Computed values

Y3Si6N11 (space group P4bm), -2.25% biaxial strain in the (110) plane by PET-MAD-S 1.6 (machine-learned potential) → cell volume per atom 11.4 Å³ per atom
cubic perovskite PbSnO3 (space group Pm-3m), at 8 GPa by PBEsol → cell volume per atom 12.9 Å³ per atom [measured: PbSnO3 (Fd-3m) at ambient pressure: volume 15.39 Å³/atom (diffraction)]
YPb$_3$ intermetallic (space group Pm-3m) by r2SCAN → cell volume per atom 28.7 Å³ per atom [measured: volume 28.05 Å³/atom (diffraction)]
cubic perovskite cesium cadmium fluoride, -2% biaxial strain in the (001) plane by PET-OMat-S (machine-learned potential) → cell volume per atom 18.5 Å³ per atom
SiS2-type BeCl$_2$, +4.5% uniaxial strain along [001] by rev-vdW-DF2 → cell volume per atom 22.3 Å³ per atom [measured: unstrained BeCl2 (Ibam): volume 22.58 Å³/atom (diffraction)]
ordered PbZr$_{0.5}$Ti$_{0.5}$O$_3$ (space group P4/mmm) by PBE → cell volume per atom 13.6 Å³ per atom
ordered In$_{0.5}$Ga$_{0.5}$N (space group P-6m2) by PBE → cell volume per atom 13.6 Å³ per atom
ordered Hf$_{0.5}$Zr$_{0.5}$O$_2$ (space group Pmmn), +1.5% biaxial strain in the (001) plane by PBEsol → cell volume per atom 11.2 Å³ per atom
tungsten nitride (WN) (space group P6$_3$mc), +1% uniaxial strain along [0001] by PET-OMat-S (machine-learned potential) (remark: doubtful) → cell volume per atom 10.3 Å³ per atom [measured: unstrained WN (P-6m2): volume 10.23 Å³/atom (diffraction)]
lanthanum niobium oxide (La$_3$NbO$_7$) (space group Cmcm), -3.6% biaxial strain in the (001) plane by PET-OMat-S (machine-learned potential) → cell volume per atom 14.6 Å³ per atom [measured: unstrained La3NbO7 (Cmcm): volume 15.01 Å³/atom (diffraction)]
Al3 As2 Sb1 (space group P3m1) by r2SCAN → cell volume per atom 25.0 Å³ per atom
Hg4S2SeTe (space group P3m1), P3m1 order with 20% unlike pairs by r2SCAN → cell volume per atom 29.3 Å³ per atom
BaSrZr2O6 (space group R3m) by rigid-ion Morse (force field) (remark: doubtful) → cell volume per atom 14.6 Å³ per atom
ordered Ba$_{0.5}$Ca$_{0.5}$HfO$_3$ (space group P4/mmm), at 6 GPa by r2SCAN → cell volume per atom 13.6 Å³ per atom
CoAl (space group P213) by MACE-MPA-0 (machine-learned potential) → cell volume per atom 12.1 Å³ per atom
tin niobium germanide (SnNbGe$_2$) (space group Pmm2) by PBE → cell volume per atom 25.2 Å³ per atom
palladium nickel germanide (PdNiGe$_2$) (space group P2$_1$/m), -3% biaxial strain in the (001) plane by LDA → cell volume per atom 13.9 Å³ per atom
Zn5S4Se (space group R3m) by Stillinger-Weber (force field) → cell volume per atom 20.4 Å³ per atom
wurtzite SiGe (space group P63mc) by PBE → cell volume per atom 21.9 Å³ per atom
ordered In$_{0.25}$Sc$_{0.25}$Al$_{0.5}$N (space group P3m1), at 9 GPa by r2SCAN → cell volume per atom 12.1 Å³ per atom
lanthanum aluminum sulfide (LaAlS$_3$) (space group R3m), at 4.5 GPa by MACE-MPA-0 (machine-learned potential) → cell volume per atom 19.9 Å³ per atom
hafnium titanium niobium nitride (Hf$_2$TiNb$_2$N$_5$) (space group Immm), +0.75% biaxial strain in the (010) plane by MACE-MPA-0 (machine-learned potential) → cell volume per atom 11.1 Å³ per atom
Mo4Se3Te5 (space group Pm) by r2SCAN+D3(BJ) → cell volume per atom 23.8 Å³ per atom
zinc-blende TiC (space group F-43m) by vdW-DF-C09 → cell volume per atom 13.0 Å³ per atom [measured: TiC (Fm-3m): volume 10.13 Å³/atom (diffraction)]
Mo2ReS6 (space group P3m1), -3% biaxial strain in the (0001) plane by PBE+D3(BJ) → cell volume per atom 16.6 Å³ per atom
alpha-MoO3 (space group Pnma) by LDA → cell volume per atom 11.9 Å³ per atom [measured: volume 12.69 Å³/atom (diffraction)]
K2PdCl4 (space group P4/mmm), +1.2% biaxial strain in the (100) plane by PBEsol → cell volume per atom 29.1 Å³ per atom [measured: unstrained K2PdCl4 (P4/mmm): volume 28.77 Å³/atom (diffraction)]
TmSb (space group F-43m) by r2SCAN+rVV10 → cell volume per atom 41.0 Å³ per atom [measured: TmSb (Fm-3m): volume 28.14 Å³/atom (diffraction)]
lead titanium niobium oxide (Pb$_2$TiNbO$_6$) (space group P4/mmm) by PW91 → cell volume per atom 13.2 Å³ per atom
FeCoAgPb intermetallic (space group F-43m), at 3 GPa by PBE → cell volume per atom 16.2 Å³ per atom
indium gallium antimonide (In$_2$GaSb$_3$) (space group Cc), +0.5% biaxial strain in the (010) plane by PBE → cell volume per atom 34.4 Å³ per atom
lonsdaleite (C) (space group P63/mmc) by RPBE → cell volume per atom 5.8 Å³ per atom [measured: volume 5.56 Å³/atom (diffraction)]